Simulation summary

Measurements on unstrained Y2O3 (Ia-3) find a band gap of 5.6 eV (approximate). When Y2O3 [P-3m1] (on the lattice of La2O3) is calculated with GW (G0W0 from PBE), the computed minimum direct energy gap is 4.448 eV. Experimentally, GaTe0.5Se0.5 (alloy, monoclinic, C2/m) has a band gap of 1.8 eV (nanostructure, photoluminescence). When Ga2TeSe [P-6m2] is calculated with GW (G0W0 from PBE), the computed minimum direct energy gap is 0.855 eV.